Calculated properties

Cu₃Ge (copper germanide) (Pm3̄m) | LDA | mean atomic volume: 11.9 Å³/atom
ordered ZnS₀.₂Se₀.₆Te₀.₂ (R3m) | r2SCAN | mean atomic volume: 23.2 Å³/atom
L12 CrPt3 (Pm-3m) | HSE06 | mean atomic volume: 14.8 Å³/atom [experiment: volume 14.52 Å³/atom (diffraction)]
In2Ga3N3Sb2 (R3m) | HSE06 | mean atomic volume: 18.6 Å³/atom
NiCoO₂ (R3̄m), biaxially strained by +2.4% in the (0001) plane | MACE-MPA-0 (machine-learned potential) | mean atomic volume: 10.9 Å³/atom
TaCoGe (P4/nmm) | PBEsol | mean atomic volume: 13.8 Å³/atom
ordered Sn₀.₇₅Si₀.₂₅ (Pmma) | SevenNet-l3i5 (machine-learned potential) | mean atomic volume: 31.6 Å³/atom
ordered YTe₀.₅S₀.₅ (P6₃/mmc) | WC | mean atomic volume: 23.9 Å³/atom